Calculations on Ti₃VC₃N (space group #160) with PET-OMat-S (machine-learned potential) yield an atomic volume of 9.7 Å³ per atom.
With MACE-MPA-0 (machine-learned potential), we obtain for ScPdSn (space group #216) a polycrystalline longitudinal sound velocity of 4.130 km/s, a polycrystalline transverse sound velocity of 2.034 km/s and a Debye characteristic temperature from elastic data of 241.4 K.
Calculations on GaO (space group Imm2) (+0.5% uniaxial strain along [010]) with GFN1-xTB (tight binding) yield an atomic volume of 16.7 Å³ per atom.
Calculations on NaSrCdBi (space group #216) with SevenNet-0 (machine-learned potential) (remark: without LO-TO splitting) yield a highest Γ-point phonon frequency of 109 cm^-1.
With DFT (PBEsol), we obtain for B2 ScRh an atomic volume of 16.2 Å³ per atom. When ScRh (Pm-3m) is measured, the volume is 16.45 Å³/atom (diffraction).
Calculations on ZrTi₅N₆ (space group #164) with PET-OMAD-S (machine-learned potential) (remark: without LO-TO splitting) yield a highest Γ-point phonon frequency of 616 cm^-1.
With hybrid DFT (HSE06), we obtain for AuNiIn (space group F-43m) a computed energy gap of 0.00 eV.
Calculations on LiInSe2 (space group I-42d) (on the lattice of LiGaSe2) with DFT (PBEsol) (remark: without LO-TO splitting) yield a highest Γ-point phonon frequency of 423 cm^-1.
With DFT (PBEsol), we obtain for Ti₂AgB₂ (space group #65) a B_0 of 179 GPa.
Calculations on Sr₃PCl₃ (space group #221) with GLLB-SC yield a harmonic average of the effective mass of holes over crystal directions of 0.580 m₀.
Calculations on ZrVGa (space group #129) with hybrid DFT (HSE06) (remark: without LO-TO splitting) yield a highest Γ-point phonon frequency of 272 cm^-1.
Calculations on CsCuGe₂ (space group #131) with hybrid DFT (HSE06) yield a D_calc of 2.685 g/cm³, a mean nearest-neighbor separation of 2.696 Å, an a of 6.664 Å, a unit-cell parameter c of 9.517 Å and an avg. 1NN shell distance (Ge site) of 2.147 Å.